| crystal | symmetry | system | theory | remark | result | measured |
|---|---|---|---|---|---|---|
| C6Cl2N2S4 | P2_1/c, #14 | biaxial ε_∥ = -1.2%, (001) plane | HSE06+D3 | - | maximum first-shell bond length around chlorine 1.701 angstrom | - |
| CdTi2C | R-3m | on the lattice of MgTi2C | DFT-r2SCAN | - | density of states N(E) averaged over approximately E_F ± 0.2 eV 0.472 states/eV per atom; avg. Fermi velocity v_F 3.560 10⁵ m/s | - |
| lithium chromium iron oxide (Li4CrFe3O8) | P2/m, #10 | - | DFT-r2SCAN | - | mean atomic volume 9.0 Å³/atom | - |
| lead titanium oxide (Pb2TiO4) | I4/mmm, #139 | - | TASK | doubtful | conduction-band effective mass 0.74 mₑ | - |
| In4N3P | Cc, #9 | - | DFT-PBEsol | - | energy relative to the Pm ordering 3.195 meV atom⁻¹ | - |
| titanium silver silicide (TiAgSi2) | P4/nmm, #129 | - | LAK | doubtful: it includes the strain energy of another functional's geometry | ΔE_f -0.03 eV per atom | - |
| Ca2LaIr intermetallic | Cmcm, #63 | - | HSE03 | - | mean atomic volume 32.1 Å³/atom | - |
| ordered Hg0.5Zn0.5Se | Pmc2_1, #26 | - | DFT-HSE06 | - | calculated energy band gap 0.93 eV | - |
| platinum nickel germanide (Pt2Ni9Ge) | P4/mmm, #123 | - | DFT-PBEsol | - | magnetic moment 0.32 μ_B/atom | - |
| BaSrCdLaTe4 | Imma | Imma order with 50% unlike pairs | SevenNet-0 (machine-learned potential) | - | mean atomic volume 36.6 Å³/atom | - |
| zirconium sulfide (ZrS3) | Cmcm, #63 | uniaxial strain ∥ [001]: +1% | r2SCAN+D3(BJ) | - | strain energy 0.907 meV atom⁻¹; σ_uniaxial (tensile > 0) 1.422 GPa | - |
| C14H20MnN2O10 | P-1, #2 | - | r2SCAN+D3(BJ) | - | calculated energy band gap 2.14 eV | - |
| TiO2 | P63/mmc | - | DFT (LDA) | - | calculated energy band gap 3.28 eV | TiO2 (anatase, I41/amd): band gap 3.2 eV (bulk value) |
| HfNbS3Te | P3m1, #156 | uniaxial strain ∥ [1-100]: -0.75% | MS-B86bl | doubtful | density of states N(E) averaged over approximately E_F ± 0.2 eV 0.537 states/eV per atom | - |
| C18H4Cl4N4S4 | P-1, #2 | under 2 GPa | HSEsol | doubtful | conduction-band effective mass 0.91 mₑ | - |
| Ti2Ag intermetallic | I4/mmm, #139 | - | PBEsol+DMFT | - | largest persistent d-electron local moment in the paramagnet 0.108 Bohr magnetons; largest instantaneous d-shell magnetic moment 1.681 Bohr magnetons; mass enhancement factor 1.176 | - |
| FeCoNi3 intermetallic | Cmcm, #63 | - | DFT-PBEsol | - | magnetic moment 1.27 μ_B/atom | - |
| NbPt3S3Se5 | P3m1, #156 | - | rVV10 | - | mean atomic volume 21.4 Å³/atom | - |
| C4H10N2O4 | Pccn, #56 | biaxial ε_∥ = -2%, (010) plane | r2SCAN+D3(BJ) | - | maximum first-shell bond length around oxygen 1.267 angstrom; perpendicular strain ε_⊥ along the (010) normal 1.478 % | - |
| ScHf2Fe9 intermetallic | R-3m, #166 | - | DFT-r2SCAN | - | density of states N(E) averaged over approximately E_F ± 0.4 eV 0.552 states/eV per atom; spin polarization near the Fermi level -7.63 %; maximum spin magnetic moment on a single atom 2.473 Bohr magnetons | - |
| BaYPdNiO5 | P4mm, #99 | - | revTPSS | - | reflectivity R(λ = 589 nm) 40.10 %; index of refraction n for 589 nm light 1.923; Im(ñ) at 589 nm 2.073; index of refraction n for 193 nm light 1.960; Im(ñ) at 193 nm 0.974 | - |
| C6H4Br2O2Se | Pc, #7 | under 1 GPa | rVV10 | doubtful | harmonic mean of the directional hole effective masses 4.177 mₑ | - |
| Zr2HgAl intermetallic | Amm2, #38 | - | DFT-PBEsol | - | density of states N(E) averaged over approximately E_F ± 0.2 eV 0.999 states/eV per atom; avg. Fermi velocity v_F 3.070 10⁵ m/s; relative total energy (P4/mmm phase taken as zero) 71.80 meV atom⁻¹ | - |
| C14H12N2O4 | P-1 | +0.8% biaxial strain in the (001) plane | r2SCAN+rVV10 | - | mean atomic volume 9.1 Å³/atom | unstrained C14H12N2O4 (P-1): volume 9.58 Å³/atom (150 K, diffraction) |
| Sc5P4S | I4/mmm, #139 | under 9 GPa | HISS | - | mean atomic volume 17.1 Å³/atom | - |
| Mn4Cu3Al intermetallic | Immm, #71 | under 6 GPa | DFT-r2SCAN | - | maximum first-shell bond length around manganese 2.828 angstrom; volume strain ε_V -2.715 % | - |
| TiNiAgAl intermetallic | F-43m, #216 | - | PET-OMat-S (machine-learned potential) | - | G_VRH 30.73 GPa; E_VRH 85.34 GPa; c11 198.9 GPa; c12 62.04 GPa; c13 122.3 GPa; c33 139.5 GPa | - |
| yttrium lutetium tantalum oxide (YLu2TaO7) | Cmcm, #63 | - | SevenNet-0 (machine-learned potential) | without LO-TO splitting | highest phonon wavenumber at q = 0 (without LO–TO splitting) 836 cm-1 | - |
| Ta3Nb4Co6 intermetallic | R-3m, #166 | biaxial ε_∥ = +1.5%, (0001) plane | DFT-r2SCAN | - | unit cell dimension a 5.030 angstrom; lattice constant c 25.50 angstrom; crystallographic density D_x 11.31 g/cm3; mean nearest-neighbour distance 2.531 angstrom; shortest bond length from Co to its first coordination sphere 2.449 angstrom; maximum first-shell bond length around cobalt 3.027 angstrom | - |
| TiSiC2 | R3m, #160 | - | DFT-HSE06 | - | calculated energy band gap 0.00 eV | - |
| NiCu6 intermetallic | Fmmm, #69 | - | DFT-PBEsol | - | mean atomic volume 11.2 Å³/atom | - |
| C10H10O4Te2 | P-1, #2 | under 0.5 GPa | rVV10 | - | harmonic mean of the directional hole effective masses 1.062 mₑ | - |